At the DFT-r2SCAN level, RuGaO3 in P-1, No. 2 shows a volume of 10 A^3/atom.

At the r²SCAN+U level, Ho2CrO5 in C2/c shows a volume of 14 A^3/atom.

At the DFT-r2SCAN level, Bi4Sn3Ba3 in Pm, No. 6 shows a volume of 38 A^3/atom.

At the DFT-r2SCAN level, Au5Ti3Sr in Pmma, No. 51 shows a volume of 20 A^3/atom.

At the rev-vdW-DF2 level, K2RbI2 in P4/nmm, No. 129 shows a volume of 53 A^3/atom.

According to r²SCAN+U, rubidium ferrite in P212121, No. 19 has a volume of 17 A^3/atom. When RbFeO2 (Pbca) is measured, the volume is 16.86 Å³/atom (298 K, diffraction).

At the r²SCAN+rVV10 level, TiVO4(NO3) in P21/c shows a volume of 13 A^3/atom.

At the r²SCAN+U+rVV10 level, alpha-sodium ferrite shows a volume of 11 A^3/atom. As measured, NaFeO2 (Pna21) has a volume of 13.60 Å³/atom (diffraction).

According to DFT-r2SCAN, GeN in Pnnm, No. 58 has a volume of 15 A^3/atom.

According to DFT-r2SCAN, TlAuZr in P4/nmm, No. 129 has a volume of 22 A^3/atom.

According to r²SCAN+U, BaCo2GeO6 in C2/c has a volume of 13 A^3/atom.

At the DFT-r2SCAN level, Ag2CdSnTe4 in P-42m shows a volume of 34 A^3/atom.